Simulation summary

ordered InP₀.₇₅As₀.₂₅ (Pmm2) was studied in GW (G0W0 from PBE), where its calculated min. direct gap equals 1.001 eV.

Within revPBE, a two-dimensional (2D) nanosheet of ordered ReS₁.₅Se₀.₅ (cell parameters taken from W₂S₃Se) is found to have a DOS near EF (about ±0.2 eV) of 0.356 states/eV per atom.

Within PBE+D3(BJ), As₈Te₉ (R3̄m) ((0001) biaxial strain, ε = -1%) is found to have a strain component in the direction normal to (0001) of 1.134 %.

GaAuSc (P6₃mc) ((0001) biaxial strain, ε = +1.6%) was studied in LAK, where its calculated VBM–CBM gap equals 0.00 eV.

Within DFT-LDA, Pd₃PbTe₄ (Pmmm) (remark: doubtful) is found to have an E_form of -0.05 eV/atom.

cubic BaZrO3 (Pm-3m) was studied in GW (G0W0 from LDA), where its calculated VBM–CBM gap equals 4.73 eV. As measured, it has a band gap of 5.3 eV (cubic perovskite).

Sn2S3Se (Imm2) (+2.4% uniaxial strain along [100], other dimensions held) was studied in PET-OMAD-S (machine-learned potential), where its strain energy equals 3.191 meV atom⁻¹ and its uniaxial normal stress (compression negative) equals 1.767 GPa.

SnTiSr₂O₆ (I4/m) ((001) biaxial strain, ε = -2.4%) was studied in optB88-vdW (remark: doubtful), where its orientationally averaged effective hole mass (harmonic average) equals 2.352 m_e.

zinc-blende MgSe (F-43m) was studied in PET-OMAD-S+D3(BJ) (machine-learned potential), where its V/N equals 25.3 Å³ per atom.

Within MS2, AlGaLu₂O₆ (R3) is found to have an effective mass of electrons of 0.35 m_e.

C54 TiSi2 (Fddd) (+1% uniaxial strain along [010]) was studied in GGA-PBEsol, where its DOS near EF (about ±0.2 eV) equals 0.366 states/eV per atom, its strain energy equals 1.150 meV atom⁻¹ and its uniaxial normal stress (compression negative) equals 3.211 GPa.

Within r²SCAN, FePd (Pm3̄m) (remark: not the ground state) is found to have a magnetic moment per atom of 1.83 μB per atom. Measurements on Fe0.5Pd0.5 (alloy, Fm-3m) find a saturation moment per atom of 1.604 μB.